Simulation summary

1. monoclinic TiTa2W5 (Pm): HSE06 heat of formation -0.03 eV per atom
2. tetragonal Mg4Ni3In (P4/mmm): PET-OMat-S (machine-learned potential) atomic volume 16.0 Å³/atom
3. Ca3ScNSb2 (Immm), -0.5% uniaxial strain along [010]: HSE06 theoretical band gap 0.49 eV
4. ZrCo2P2 (I4/mmm): MACE-MPA-0 (machine-learned potential) heat of formation -0.91 eV per atom
5. trigonal Rh2Al3 (P-3m1): PBEsol heat of formation -0.81 eV per atom
6. ScYAl2O6 (P-3m1): LDA CBM effective mass 0.44 m0
7. Ge2SnSSe2 (C2), C2 order with 56% unlike pairs: LDA heat of formation -0.29 eV per atom
8. triclinic C9H11NO3 (P1), 2 GPa: DD-r2SCANH theoretical min. direct gap 5.998 eV
9. trigonal NbPtSe2Te2 (P-3m1): HSE06 N(E) within ~0.2 eV of EF 0.333 states/eV per atom
10. orthorhombic ZrSe3 (zirconium triselenide) (Cmcm): rev-vdW-DF2 atomic volume 24.2 Å³/atom; vs experiment: ZrSe3 (P21/m): volume = 23.89 Å³/atom (diffraction)
11. Ta2GaC MAX phase (P63/mmc), 8 GPa: r²SCAN N(E) within ~0.2 eV of EF 0.332 states/eV per atom
12. BaNbB4 (P6/mmm): PBEsol N(E) within ~0.2 eV of EF 0.303 states/eV per atom, arithmetic mean of the Voigt and Reuss shear moduli 156.2 GPa, aggregate Young's modulus Y (VRH) 359.6 GPa, second-order elastic constant C11 436.4 GPa, second-order elastic constant C12 64.31 GPa, second-order elastic constant C13 59.17 GPa
13. tetragonal FeTl3 (P42/mnm): HSE06 largest on-site spin moment 3.193 μB
14. Hf3ZrSe3Te5 (P3m1), at 2 GPa: r2SCAN+D3(BJ) volume change -5.778 %
15. SnZr2S3Se3 (R3): r2SCAN+rVV10 theoretical min. direct gap 1.113 eV
16. tetragonal Sc5Ag4Sn (P4/mmm): MACE-MPA-0 (machine-learned potential) (remark: without LO-TO splitting) highest Γ-point phonon frequency 180 cm-1